First-principles data

1. Cu$_2$InSe$_2$S (space group Cc), (1 1 0) surface plane: r²SCAN surface energy 0.45 J/m²
2. Ag$_3$BiTe$_4$ (space group C2/m): r²SCAN+rVV10 density 7.93 g/cm³, energy above competing phases 42 meV/atom, cohesive energy 2.82 eV/atom, states at Fermi level 0.37 per eV per atom
3. PdAl2 (space group Fm-3m): r²SCAN root-mean-square Fermi velocity 11.42 10⁵ m/s, plasma frequency along a 8.55 eV, plasma frequency along b 8.55 eV, plasma frequency along c 8.55 eV
4. Nb3Cu2 (space group I4/mmm), (105) surface: r²SCAN surface energy 2.24 J/m²
5. ordered WTe$_{0.5}$S$_{1.5}$ (space group Imm2): r²SCAN+rVV10 volume 20.6 Å³ per atom
6. LiYI$_4$ (space group P2/c): r²SCAN shear modulus 5 GPa, Young's modulus 13 GPa
7. CaAlO(BO$_3$) (space group Ccc2): r²SCAN (on a learned potential's structures, which DFT didn't relax again where its forces were small, with any size correction from that potential's own relaxations) migration barrier for interstitial Cu along the easiest path 0.876 eV
8. GdBiSe$_3$ (space group Pnma): r²SCAN+rVV10 volume 26.6 Å³ per atom
9. Sc$_2$FeIr$_5$B$_2$ (space group P4/mbm), (1 0 1) surface plane: r²SCAN surface energy 2.64 J/m²
10. cubic spinel germanium nitride: HSE calculated band gap 3.42 eV
11. pyrochlore Y2Ti2O7 (space group Fd-3m): GGA-PBEsol formation energy -3.43 eV per atom; vs experiment: formation enthalpy -3870 kJ/mol (powder, 298.15 K, oxide melt solution calorimetry)
12. Ca$_2$CoGe$_2$O$_7$ (space group P$\bar{4}$2$_1$m): HSE volume 13.8 Å³ per atom
13. ZnAlON (space group Pca2$_1$), (0 1 0) surface plane: r²SCAN ionization energy 5.77 eV
14. Pb8Zr5Ti3O24 (space group Pm), As on Ti's site: the study of a defect (r²SCAN, along one configuration coordinate) width of the defect's emission band at half its height, at 300 K 0.71 eV, defect's Huang-Rhys factor 17.7
15. MnCo$_3$Ge$_2$ (space group P$\bar{3}$m1), (0001) surface plane: the study of adsorption in BEEF-vdW (on RPBE's structures) spread of the adsorption energy of O over BEEF-vdW's ensemble 0.29 eV
16. PtBiSb (space group P2$_1$3): r²SCAN+rVV10 formation energy -0.39 eV per atom
17. YInSe$_2$ (space group R$\bar{3}$m), neutral missing In atom (V$_{\mathrm{In}}$): r²SCAN change of the net moment by a vacancy 0.00 μB
18. NaLuTe2 (space group R-3m): r²SCAN+rVV10 bulk modulus 36 GPa
19. SrAu$_{11}$Sn (space group C2/m): r²SCAN formation energy -0.21 eV per atom
20. BaYAgSe3 (space group Cmcm): DD-RSH-CAM with spin-orbit coupling calculated excess of the least direct gap over the band gap by DD-RSH-CAM 0.34 eV
21. CdIn$_{16}$Ge$_7$Te$_{32}$ (space group I$\bar{4}$), (1 2 3) surface plane: r²SCAN (remark: perhaps lowered by a distortion) surface energy 0.24 J/m²
22. thortveitite-type zinc pyrovanadate: HSE volume 12.6 Å³ per atom; vs experiment: volume 12.71 Å³/atom (diffraction)
23. LaAsS (space group Pnma): r²SCAN, Reuss's bound at 300 K Reuss bulk modulus at 300 K by r2SCAN 72.6 GPa
24. Tm$_2$InTe (space group R$\bar{3}$m), (10$\bar{1}$7) surface plane: r²SCAN work function 3.95 eV